When CoTi2 (space group I4/mmm) (+2.4% uniaxial strain along [110]) is calculated with GGA-PBEsol, the average Poisson strain is -0.747 %.
We ran r²SCAN on ordered CaCuCrTe0.5S2.5 (space group Pm) and found that its formation energy per atom is -1.16 eV/atom.
We ran bond-order (force field) on ZnTe (zinc telluride) (space group P6422) (-2% biaxial strain in the (10-10) plane) and found that its cell volume per atom is 24.2 Å3/atom. As measured, unstrained ZnTe (F-43m) has a volume of 28.22 Å³/atom (diffraction).
When FeCaSrH6 (space group F-43m) is calculated with HSE, the electron effective mass m* is 1.25 m₀.